At the HSE06 level, In (I4/mmm) shows a volume of 26.6 Å³/atom. Experimentally, it has a volume of 26.02 Å³/atom (diffraction).

At the r2SCAN+D4 level, Ti₃GeC₂ MAX phase shows a volume of 12.2 Å³/atom.

At the LAK level, Rb2In2(Te4O10)(TeO3)2 (P-1) shows a volume of 18.1 Å³/atom. In experiments on it, the volume is 17.27 Å³/atom (298 K, diffraction).

According to vdW-DF3-opt2, Ca₄LaO₁₀B₃ (Cm) has a volume of 12.8 Å³/atom. When it is measured, the volume is 13.01 Å³/atom (diffraction).

According to PBE, CsYCdSe3 (Cmcm) has a volume of 32.9 Å³/atom. In the lab, it shows a volume of 30.91 Å³/atom (153 K, diffraction).

At the optB88-vdW level, CrSc₃O₆ (R-3) shows a volume of 11.4 Å³/atom.

At the B3LYP level, K₂B₄O₇ (P-1) shows a volume of 12.4 Å³/atom. When it is measured, the volume is 11.92 Å³/atom (diffraction).

According to PBEsol, CaTaO2N (Pmc21) has a volume of 12.1 Å³/atom.

At the r2SCAN+D4 level, Sn₃Lu₅ (P6₃/mcm) shows a volume of 25.9 Å³/atom.

According to RPBE, Mg₂EuSb₂ (P-3m1) has a volume of 30.8 Å³/atom. In experiments on it, the volume is 29.49 Å³/atom (diffraction).

At the BLYP level, Mg3(BO3)2 (Pnnm) shows a volume of 9.8 Å³/atom. Measurements on it find a volume of 9.29 Å³/atom (diffraction).

According to PBEsol, at 300 K with vibrations, on the crystal relaxed again in that, MnSiO₃ clinopyroxene has a volume of 11.7 Å³/atom. Experimentally, it has a volume of 11.39 Å³/atom (diffraction).

According to revTPSS, NaAsSe₂ (Pbca) has a volume of 26.7 Å³/atom. Experimentally, NaAsSe2 (Pbca) has a volume of 26.13 Å³/atom (diffraction).

According to r2SCAN+D3, TiCl₄ (P2₁/c) has a volume of 29.3 Å³/atom. Measurements on it find a volume of 29.62 Å³/atom (150 K, diffraction).

At the HSEsol level, SnGa₄Ba₄Se₁₂ (P-42₁c) shows a volume of 28.4 Å³/atom. As measured, it has a volume of 28.69 Å³/atom (153 K, diffraction).

At the B3LYP level, antigorite (Mg₄₈Si₃₄O₁₄₇H₆₂) shows a volume of 10.3 Å³/atom.

At the vdW-DF2 level, gamma-WBi₂O₆ shows a volume of 15.4 Å³/atom. In the lab, it shows a volume of 13.53 Å³/atom (296 K, diffraction).

According to vdW-DF3-opt2, D022 Pd₃Ta (I4/mmm) has a volume of 15.2 Å³/atom. In the lab, it shows a volume of 15.01 Å³/atom (diffraction).

At the HSEsol level, SnTi₂C MAX phase (P6₃/mmc) shows a volume of 14.4 Å³/atom.

According to r2SCAN, Heusler GaNbNi₂ has a volume of 13.1 Å³/atom.

At the vdW-DF3-opt2 level, Ga4SnSe7 (Pc) shows a volume of 26.6 Å³/atom. When it is measured, the volume is 26.25 Å³/atom (293 K, diffraction).

At the B3LYP level, Cr (Im-3m) shows a volume of 14.3 Å³/atom. Measurements on Cr (Im-3m) find a volume of 11.99 Å³/atom (diffraction).

According to LAK, brannerite-type V₂MgO₆ has a volume of 11.6 Å³/atom. Experiment gives it a volume of 11.28 Å³/atom (diffraction).

According to B3LYP, In₃Lu₅ (P6₃/mcm) has a volume of 28.0 Å³/atom.

According to AM05, Ti₃SiC₂ (P6₃/mmc) has a volume of 11.7 Å³/atom. Experiment gives it a volume of 11.89 Å³/atom (diffraction).

At the r2SCAN level, chalcopyrite InAgS₂ shows a volume of 24.6 Å³/atom. As measured, it has a volume of 24.16 Å³/atom (diffraction).

According to optB86b-vdW, Bi₂Ba₃TeO₉ (P-3c1) has a volume of 16.5 Å³/atom. As measured, it has a volume of 16.41 Å³/atom (diffraction).

At the HSE06+D3 level, beta-NaBH₄ (P4₂/nmc) shows a volume of 8.4 Å³/atom.

At the r2SCAN+rVV10 level, orthorhombic PbSrO₃ (Pnma) shows a volume of 14.6 Å³/atom. In experiments on PbSrO3 (Pnma), the volume is 14.54 Å³/atom (diffraction).

At the HSE06 level, Cs₂In₂Te₆O₁₆ (P-1) shows a volume of 18.9 Å³/atom. Experimentally, it has a volume of 17.95 Å³/atom (298 K, diffraction).

At the r2SCAN level, monoclinic MoO₂ (P2₁/c) shows a volume of 10.9 Å³/atom. Experiment gives it a volume of 10.96 Å³/atom (diffraction).

At the AM05 level, ZnSeO₃ (Pbca) shows a volume of 13.9 Å³/atom. Experiment gives it a volume of 13.40 Å³/atom (diffraction).